Computed values

Sc₄SiTe₃ [#221] | r2SCAN+rVV10 | mean atomic volume 23.9 Å^3/atom
Mn2VO5 [Pnma] | hybrid DFT (HSE06) | mean atomic volume 12.2 Å^3/atom
ZnInAlS₄ [#82] | r2SCAN+rVV10 | mean atomic volume 22.3 Å^3/atom
Y₂MoO₃(SeO₃)₃ [#2] | r2SCAN+rVV10 | mean atomic volume 12.9 Å^3/atom [observed: volume = 13.04 Å³/atom (298 K, diffraction)]
BaScO₃ [#221] | DFT (r2SCAN) | mean atomic volume 14.6 Å^3/atom
YFe₄Al₈ [#139] | DFT (r2SCAN) | mean atomic volume 14.6 Å^3/atom
InTeS [#14] | r2SCAN+rVV10 | mean atomic volume 27.6 Å^3/atom
RuVO₄ [#65] | DFT (r2SCAN) | mean atomic volume 10.1 Å^3/atom